Crystal; Space group; System; experimental value; Theory; Remark; Result
Li2TaNbO6; Pmm2; -; -; SevenNet-l3i5 (machine-learned potential); -; V/N 13 Å3/atom
HfTaSiGe; Pmm2; -; -; PET-OMAD-S (machine-learned potential); doubtful: it relaxed to a cell whose proportions differ from the given one's by over 8%; V/N 17 Å3/atom
rock-salt NaF; Fm-3m; +2% biaxial strain in the (111) plane, other dimensions held; unstrained NaF (Fm-3m): band gap 11.5 eV; PBE0@PBE; -; calculated energy gap 8.8 eV
Ti5Mn2Os21; P-3m1; -; -; GGA-PBE; -; magnetization M 0.0 μ_B/atom
HfTiMoN3; I4mm; -; -; GGA-PBEsol; -; "cell length a 3.070 Å; length of lattice vector c 13.12 Å; density ρ 9.779 g/cc; mean nearest-neighbour distance 2.104 Å"
HgZn5Se3Te3; P3m1; -; -; Stillinger-Weber (force field); -; K_0 68 GPa
NaY2ScS4; C2/m; +1.5% [010] uniaxial strain; -; GGA-PBE; -; "elastic strain energy 1.424 meV atom⁻¹; uniaxial tensile stress (negative in compression) 1.519 GPa"
NbWS4; P-6m2; -1% uniaxial strain along [11-20]; -; PBE+D3(BJ); -; ⟨ε_⊥⟩ 0.167 %
orthorhombic ZnSiN2; -; -1% [001] uniaxial strain; -; PBE+D3; -; "harmonic average of the effective mass of holes over crystal directions 1.134 m_0; elastic strain energy 1.125 meV atom⁻¹; uniaxial tensile stress (negative in compression) -3.458 GPa"
YGaN2; P3m1; -; -; DFT-LDA; doubtful; harmonic average of the effective mass of holes over crystal directions 8.767 m_0
MnCoGeSi; P21; (001) in-plane biaxial strain of +2%; -; GGA-PBEsol; doubtful; "largest local spin magnetic moment μ_spin 1.474 μB; elastic strain energy 8.477 meV atom⁻¹; mean in-plane stress (negative in compression) 6.184 GPa"
Cs2HgSe2; Pbam; -; optical gap 3.0 eV (at an unstated temperature, by diffuse reflectance, on a powder); HSE06@PBE; -; calculated energy gap 2.8 eV
AlBiFe2O6; R3; -; -; RPBE; -; largest local spin magnetic moment μ_spin 3.651 μB
SnSi5; P3m1; on the lattice of GeSi5; -; revTPSS; -; electronic density of states near the Fermi level (within about 0.2 eV) 0.123 states/eV per atom
InGa3Al2P2As4; P1; +1% [100] uniaxial strain; -; GGA-PBEsol; -; V/N 23 Å3/atom
ordered Al0.25In0.75As; P-43m; -; -; GGA-PBE; -; calculated minimum vertical band gap 0.286 eV
Ga2Al3N2As3; R3m; -; -; GGA-PBE; -; electronic density of states near the Fermi level (within about 0.2 eV) 0.072 states/eV per atom
CuZn2GaS4; I-42m; -; -; GGA-PBEsol; doubtful; "mean high-frequency relative permittivity 7.263; mean long-wavelength refractive index 2.695"
TaIrO4; Pmn21; -; -; SevenNet-0 (machine-learned potential); -; V/N 12 Å3/atom
In4TeSe2S; Cm; -; -; GGA-PBE; -; V/N 30 Å3/atom
Cr2O3; R-3c; +3.6% shear strain between [11-20] and [1-100]; -; PET-OMat-S (machine-learned potential); -; "elastic strain energy 4.230 meV atom⁻¹; τ 3.704 GPa"
YLuTa2O8; C2; +3% [010] uniaxial strain; -; GGA-PBEsol; -; electron effective mass m* 1.42 m_0
Fe2GaP; P21; (001) in-plane biaxial strain of +1.5%; -; GGA-PBEsol; -; magnetization M 0.5 μ_B/atom
La2BiO2; I4/mmm; -; -; r2SCAN+rVV10; doubtful: it includes the strain energy of another functional's geometry; ΔE_f -3.0 eV per atom
ScTaO4; I-4m2; -; -; r2SCAN meta-GGA; -; "cell length a 3.933 Å; length of lattice vector c 10.28 Å; density ρ 6.057 g/cc; mean nearest-neighbour distance 1.994 Å; min. Ta–1NN distance 1.974 Å; longest Ta bond length in the first coordination shell 1.993 Å"
TiBrCl; Imma; -; -; LAK; -; magnetization M 0.7 μ_B/atom
FePt2; P-3m1; -; -; PW91; -; magnetization M 1.2 μ_B/atom
Ba3Au2O6; I4/mmm; -; -; r2SCAN meta-GGA; -; V/N 17 Å3/atom
BN; F-43m; -1.2% [110] uniaxial strain; unstrained BN (zinc blende, F-43m): highest zone-centre phonon 1055 cm⁻¹ (UV Raman); GGA-PBE; without LO-TO splitting; highest optical phonon frequency at Γ 1056 1/cm
HfZrCN; P4/mmm; -; -; PET-OMAD-S (machine-learned potential); -; "Hill shear modulus 158.7 GPa; polycrystalline Young's modulus (Hill) 389.1 GPa; single-crystal elastic constant C11 441.8 GPa; single-crystal elastic constant C12 177.9 GPa; single-crystal elastic constant C13 91.74 GPa; single-crystal elastic constant C33 525.1 GPa"
GeSiCSn; P3m1; -; -; MACE-MPA-0 (machine-learned potential); -; ΔE_f 0.4 eV per atom
AgInAsCl; P3m1; (0001) in-plane biaxial strain of -1%; -; r2SCAN meta-GGA; without LO-TO splitting; highest optical phonon frequency at Γ 240 1/cm